Crystal  Symmetry  System  Method  Remark  Result  observed
Rb4ZnHgCl8  Pm  -  LDA  doubtful: it includes the strain energy of another functional's geometry  formation energy per atom -1.69 eV atom⁻¹  -
rhombohedral PtFe  R-3m  -1% biaxial strain in the (0001) plane  PBEsol  not the ground state  density of states within about 0.4 eV of the Fermi energy 1.200 states/eV per atom; largest single-site spin moment (m_max) 2.422 Bohr magnetons; mean in-plane stress (negative in compression) -5.267 GPa  unstrained PtFe (chemically ordered): ordered moment 2.8 μB (for Fe, neutron diffraction)
Mg2CdZnO4  P3m1  -  PET-OMat-S (machine-learned potential)  -  volume per atom 13.4 A^3/atom  -
trigonal W2ZrC3  P-3m1  -  PBE  -  calculated electronic band gap 0.00 eV  -
orthorhombic Ge3Si3N8  Imm2  +3% biaxial strain in the (001) plane, other dimensions held  PET-MAD-S 1.6 (machine-learned potential)  -  ΔE vs. the undeformed cell 29.70 meV per atom; mean in-plane stress (negative in compression) 16.33 GPa  -
monoclinic ScAl2BN4  Pm  on the lattice of GaAl2BN4  PBE  -  electron band mass 0.74 mₑ  -
SnGe2Si3N8  Pm  -1% uniaxial strain along [100]  HSE06@PBE  -  calculated electronic band gap 3.97 eV  -
trigonal Hg2Zn4Se3Te3  P3m1  +6.75% shear strain between [11-20] and [0001]  Stillinger-Weber (force field)  -  lowest zone-centre optic mode frequency (negative when imaginary) 25.10 1/cm  -
tetragonal Sb2CoNiO6  P4mm  -  HSE06  -  net magnetic moment μ 0.14 μ_B/atom  -
monoclinic CoNiGeSi  P21/m  -  PBEsol  doubtful: it includes the strain energy of another functional's geometry  formation energy per atom -0.47 eV atom⁻¹  -
trigonal HfSiC2  P3m1  -  PBE  -  formation energy per atom -0.14 eV atom⁻¹  -
tetragonal LuAgSSe  I41md  -  r2SCAN+D3(BJ)  -  electron band mass 0.24 mₑ  -
InGaN2  P3m1  -  WC  -  hole eff. mass (directional harmonic avg.) 0.143 mₑ  -
In2Sb2STe5  -  sheet, on the lattice of Bi2Sb2STe5  PBE  doubtful  ionization potential 5.51 eV  -
cubic germanium antimonide (GeSb)  F-43m  -  LDA (VWN)  doubtful: it includes the strain energy of another functional's geometry  energy difference ΔE vs. the rock salt (B1) structure 252.7 meV per atom  -
WMoN2  P-6m2  -  PBE  -  lowest zone-centre optic mode frequency (negative when imaginary) 107.4 1/cm  -
orthorhombic HfZrN  Pmn21  -  PBEsol  -  crystal density 10.22 g/cm^3; mean nearest-neighbor separation 2.226 Å; unit-cell parameter a 3.245 Å; cell length b 5.388 Å; unit cell dimension c 5.274 Å; avg. NN distance at the Zr site (3 neighbors) 2.258 Å  -
orthorhombic TiMo  Cmmm  +1% uniaxial strain along [010], other dimensions held  LDA  -  density of states within about 0.2 eV of the Fermi energy 1.091 states/eV per atom; Fermi velocity averaged over the Fermi surface 4.816 10⁵ m/s; ΔE vs. the undeformed cell 1.075 meV per atom; longitudinal stress in uniaxial tension (+) or compression (−) 2.803 GPa  -
monoclinic TaNbO5  P21/m  -4.5% biaxial strain in the (001) plane  PBEsol  -  ΔE vs. the undeformed cell 71.96 meV per atom; mean in-plane stress (negative in compression) -19.38 GPa  -
Si5C4Ge  R3m  -  MACE-MPA-0 (machine-learned potential)  doubtful: this method may have relaxed the cell to another structure than the given one  volume per atom 12.5 A^3/atom  -
tetragonal MgPbF6  P4/mmm  at 6 GPa  r2SCAN  -  density of states within about 0.2 eV of the Fermi energy 0.262 states/eV per atom  -
rhombohedral ScSbSe2Te  R3m  -  HSEsol  -  calculated direct gap Eg,dir 0.731 eV  -
FePt3  P4/mmm  +1.6% uniaxial strain along [001]  PBEsol  -  density of states within about 0.4 eV of the Fermi energy 0.960 states/eV per atom; largest single-site spin moment (m_max) 3.228 Bohr magnetons; ΔE vs. the undeformed cell 2.227 meV per atom; longitudinal stress in uniaxial tension (+) or compression (−) 3.274 GPa  unstrained FePt3 (Pm-3m): ordered moment 3.3 μB (for Fe, neutron diffraction)
tetragonal SnSi7  P-4m2  on the lattice of GeSi7  SevenNet-0 (machine-learned potential)  -  polycrystalline shear modulus in the Voigt-Reuss-Hill approximation 40.66 GPa; Hill Young's modulus EH 107.8 GPa; c11 166.3 GPa; c12 68.41 GPa; c13 81.57 GPa; c33 135.8 GPa  -